Computed values

AuSbSn (space group No. 156), pressure: 6 GPa; HSE12s; lowest optical phonon at the zone centre (negative if imaginary): 107.4 cm⁻¹
HfO$_{3}$Sr (space group No. 74), with the lattice vectors of SrPtO$_{3}$; evGW@r²SCAN; calculated smallest direct gap: 6.545 eV [experimental value: HfO3Sr (Pnma): band gap = 6.1 eV (film, spectroscopic ellipsometry)]
KAlF₂Cl₂ (space group P4/mmm, No. 123); HSE03; calculated band gap: 6.41 eV
In2GaBSb2As2 (space group Pmm2), on the lattice of In2GaBSb2P2; PET-OMAD-S (machine-learned potential) (remark: doubtful: it relaxed to a cell whose proportions differ from the given one's by over 8%; without LO-TO splitting); top optical phonon: 565 cm⁻¹
TaNiGa (space group F-43m), -2% biaxial strain in the (001) plane; MS-PBEl (remark: doubtful: the gap is so narrow that the bands may be crossed or inverted); calculated band gap: 0.09 eV
zinc blende HgSe (space group No. 216); GAM; volume: 32.8 Å³ per atom [experimental value: volume = 28.07 Å³/atom (diffraction)]
ordered Mg$_{0.5}$Zn$_{0.5}$Se (space group No. 156); PBEsol; elastic constant C13: 37.20 GPa; elastic constant C33: 96.43 GPa; elastic constant C44: 15.25 GPa; Poisson's ratio (Hill average): 0.346; longitudinal speed of sound in a polycrystal: 4.353 km/s; transverse speed of sound in a polycrystal: 2.113 km/s
Pd$_{2}$VZn (space group No. 69); MACE-MPA-0 (machine-learned potential); volume: 14.5 Å³ per atom